formula	symmetry	case	method	remark	calculated energy gap [eV]	lab value
InGaTiO5	Pnma, No. 62	-	r2SCAN+rVV10	-	3.08	-
MgSi2O5	Pbcn, No. 60	-	HSE06	-	6.40	-
In2SeS2	R-3m, No. 166	-	HSE06	-	1.24	-
LiCdAlP2	I212121, No. 24	-	HSE06	-	2.10	-
NbW3	Cmcm, No. 63	-	r²SCAN	-	0.00	-
YAgTe2	P-421m	-	G0W0 with spin-orbit coupling	-	1.67	-
CsWO3F	P-1, No. 2	-	DD-r2SCANH with spin-orbit coupling	-	7.59	-
inverse spinel magnesium orthostannate	Imma, No. 74	-	r²SCAN	-	3.46	-
GeSi	P-6m2, No. 187	-	HSE06	-	0.68	Si0.5Ge0.5 (alloy, amorphous): optical gap = 1.43 eV (film, hydrogenated a-Si,Ge:H, about 50 at.% Ge, magnetron sputtered, Tauc plot)
MgCd2BeS4	C2221, No. 20	-	HSE06	-	3.34	-
Sr3GeO5	P4/ncc, No. 130	-	HSE06	-	4.58	-
HgZn2BeTe4	P-42m	-	G0W0 with spin-orbit coupling	-	1.72	-
LiBiTeO6	P42nm, No. 102	-	HSE06	-	1.70	-
Rb3TlCu2Nb2O2Te6	P21, No. 4	-	r²SCAN	-	1.26	-
Mn2Cr(BO3)3	C2/c, No. 15	-	HSE06	-	2.50	-
BaCaCdGa2GeO8	Pc	start: r²SCAN	GW (G0W0@r2SCAN)	-	4.96	-
CuCd2GaS4	Cm, No. 8	-	HSE06	-	1.27	-
Al2TiO5 (aluminium titanate)	C2/m, No. 12	-	r²SCAN	-	3.49	-
Ca3Dy2Ge3O12	Ia-3d, No. 230	-	HSE06	4f levels left out	5.16	-
LuAlO3 (lutetium orthoaluminate)	Pnma, No. 62	-	DD-r2SCANH with spin-orbit coupling	-	9.15	-
Ta12Nb3Hg3N7	C2/m, No. 12	-	r²SCAN	-	0.00	-
Ba3HgTe3	P4/nmm	-	G0W0 with spin-orbit coupling	-	1.80	-
TlBO2 (thallium(I) metaborate)	P-1, No. 2	-	r²SCAN	-	3.09	-
Co3CuGa4	P4/mmm, No. 123	-	HSE06	-	0.00	-
scheelite-type hafnium germanate	-	-	r²SCAN	-	4.92	-
Ba9Ge3N10	P63/m, No. 176	-	HSE06	-	0.93	-
La6Sc4Al5BO24	I-4c2, No. 120	-	HSE06	-	4.75	-
NaLiMgSiTe4	Pc, No. 7	-	HSE06	-	2.15	-
MgZnO2	Pmmn, No. 59	-	HSE06	-	4.31	Mg0.5Zn0.5O (alloy): band gap = 4.5 eV (film)
Ba16Al8SnSb7S39Cl	Cm, No. 8	-	DD-r2SCANH with spin-orbit coupling	-	2.52	-
SrGeO3 (strontium metagermanate)	P-1, No. 2	-	HSEsol	-	5.40	SrGeO3 (cubic perovskite, Pm-3m): band gap = 2.7 eV
SiC (carborundum)	Pbca, No. 61	-	HSE06	-	3.55	SiC (4H, P63mc): band gap = 3.26 eV (300 K)